We ran r2SCAN+D3(BJ)-ATM on Na [Im-3m] and found that its volume is 36.4 Å³/atom. When Na (Im-3m) is measured, the volume is 39.49 Å³/atom (293 K, diffraction).

When MgV4GaC2 [P-6m2, #187] is calculated with PET-OMAD-S (machine-learned potential), the volume is 12.2 Å³/atom.

When bromine pentafluoride [Cmc21, #36] (under 4.5 GPa pressure) is calculated with MACE-MPA-0+D3(BJ) (machine-learned potential) (remark: doubtful: it relaxed to a cell whose proportions differ from the given one's by over 8%), the volume is 13.7 Å³/atom.

When zinc telluride [P63/mmc, #194] is calculated with r2SCAN, the volume is 23.7 Å³/atom. Measurements on ZnTe (F-43m) find a volume of 28.22 Å³/atom (diffraction).

We ran HSE06 on InGa2Al3Sb6 [P3m1, #156] and found that its volume is 30.1 Å³/atom.

When Mg2YSi2 [P4/mmm] is calculated with r2SCAN, the volume is 20.2 Å³/atom.

We ran PET-OMat-S (machine-learned potential) on ordered Sn0.5Ge0.5O2 [I-4m2, #119] and found that its volume is 12.6 Å³/atom.

When ZrV3N4 [I4/mmm, #139] is calculated with PET-MAD-S 1.6 (machine-learned potential), the volume is 9.6 Å³/atom.

When BeMgSi2As4 [I-42m] is calculated with PBEsol, the volume is 20.8 Å³/atom.

We ran vdW-DF2 on Ta2TiC3 [I4/mmm, #139] and found that its volume is 11.5 Å³/atom.

We ran GFN1-xTB (tight binding) on GeSi2 [P-3m1, #164] (under 1.5 GPa pressure) and found that its volume is 22.4 Å³/atom.

We ran r2SCAN on Be3CdSe2Te2 [R3m, #160] and found that its volume is 22.7 Å³/atom.

We ran TM on lead(II) telluride [P63/mmc, #194] ((11-20) plane strained biaxially by -1.2%) and found that its volume is 34.0 Å³/atom. In the lab, unstrained PbTe (Fm-3m) shows a volume of 33.73 Å³/atom (diffraction).

We ran PBEsol on HfNbSi2C4 [P3m1, #156] ((0001) plane strained biaxially by -2.25%) and found that its volume is 12.1 Å³/atom.

We ran PET-OMat-S (machine-learned potential) on RbLaIn2Cl6 [R3, #146] ((10-10) plane strained biaxially by +0.8%) and found that its volume is 38.2 Å³/atom.

When Nb5Ge [P2/m, #10] is calculated with PBEsol, the volume is 17.0 Å³/atom.

When PtAg3 [Pm-3m, #221] (under 2 GPa pressure) is calculated with PBEsol, the volume is 15.9 Å³/atom.

When In6NP4As [P3m1, #156] (under 0.5 GPa pressure) is calculated with PBEsol, the volume is 23.9 Å³/atom.

When AlCl3 [R-3] (at 1.5 GPa) is calculated with rVV10, the volume is 21.1 Å³/atom. In experiments on AlCl3 (C2/m) at ambient pressure, the volume is 22.09 Å³/atom (diffraction).

We ran optB88-vdW on Ruddlesden-Popper Rb3Cd2Cl7 and found that its volume is 30.6 Å³/atom.

When W2Co3Al [Cmmm, #65] ((001) plane strained biaxially by -2.4%) is calculated with HSE06, the volume is 11.9 Å³/atom.

We ran LDA on Ca4Sn2Te7Se [Pm] and found that its volume is 30.0 Å³/atom.

When α-TiPt ((001) plane strained biaxially by +2%) is calculated with HSE06, the volume is 15.7 Å³/atom. Experiment gives unstrained TiPt (Pm-3m) a volume of 16.26 Å³/atom (diffraction).

We ran MACE-MPA-0 (machine-learned potential) on MgCu3B [Pm-3m] and found that its volume is 12.7 Å³/atom.

We ran PBEsol on HfCoGe [P4/nmm, #129] and found that its volume is 15.0 Å³/atom.

We ran LAK on V3PtN [Pm-3m, #221] and found that its volume is 12.3 Å³/atom.

When MgHfIrAl [F-43m, #216] is calculated with SevenNet-0 (machine-learned potential), the volume is 17.4 Å³/atom.

When Ca2AuAl7 [P-4m2, #115] is calculated with PBEsol, the volume is 20.2 Å³/atom.

We ran PBEsol on LaY3Se6 [Fdd2, #43] and found that its volume is 29.2 Å³/atom.

We ran PBEsol+U on LuNbAl4 [F-43m, #216] and found that its volume is 17.1 Å³/atom.

We ran r2SCAN on ordered Mg0.75Cd0.125Zn0.125S [P4/mmm, #123] and found that its volume is 17.9 Å³/atom.

When LiSr2AgO4 [P4/mmm, #123] (-1.5% [001] uniaxial strain) is calculated with PBEsol, the volume is 13.5 Å³/atom.